crystal & symmetry & method & result & experiment \\
\hline
6H-Ba3CoSb2O9 & - & r2SCAN+U & C11 194 GPa; C12 79.2 GPa; C13 62.9 GPa; C33 233 GPa; C44 28.3 GPa & C11 = 173 GPa (single crystal, 100 K, ultrasonic pulse time of flight) \\
orthorhombic Ge2ON2 & Imm2 & r2SCAN & C11 354 GPa; C12 1.7 GPa; C13 45.1 GPa; C22 178 GPa; C23 41.4 GPa; C33 109 GPa & - \\
Ba8In6O17 & C2/m & r2SCAN & C46 -12.1 GPa & - \\
tetragonal ScGeNbO6 & P4_2nm & r2SCAN & C11 283 GPa; C12 178 GPa; C13 146 GPa; C33 480 GPa; C44 98.0 GPa; C66 213 GPa & - \\